Compound & Symmetry & observed & Method & Result \\
\hline
MnGa4 & Im-3m & a = 5.596 Å (cubic PtHg4 type, 300 K, powder X-ray diffraction) & PBE0 & unit-cell parameter a 5.641 Å \\
iron trigallide (FeGa3) & P42/mnm & formation enthalpy = -99.2 kJ/mol, or -0.257 eV/atom (powder, 298 K, direct synthesis calorimetry) & vdW-DF2 & formation energy from the elements -0.08 eV atom⁻¹ \\
Na3Li(SO4)2·6H2O & R3c & a = 8.44, c = 30.19 Å & RPBE & unit-cell parameter a 8.772 Å; c lattice constant 31.540 Å \\
AgBiP2Se6 & R-3 & - & PBEsol & formation energy from the elements -0.17 eV atom⁻¹ \\
inverse spinel magnesium indium sulfide & Imma & - & AM05 & unit-cell parameter a 7.641 Å; unit cell dimension b 7.563 Å; c lattice constant 10.703 Å \\
Co2Al5 & P63/mmc & volume = 13.67 Å³/atom (diffraction) & r2SCAN+D4 & volume 13.3 A^3/atom \\
marcasite-type RuP2 & Pnnm & optical gap = 0.8 eV (single crystal, 298 K, contains 0.85 wt% Sn from flux, optical absorption edge) & PBE0 & calculated bandgap 1.69 eV \\
D024 TiNi3 & - & - & r2SCANh & aggregate shear modulus 113 GPa; polycrystalline Young's modulus E 289 GPa; polycrystalline Poisson's ratio ν 0.283; elastic modulus C11 386 GPa; elastic modulus C12 151 GPa; elastic modulus C13 127 GPa \\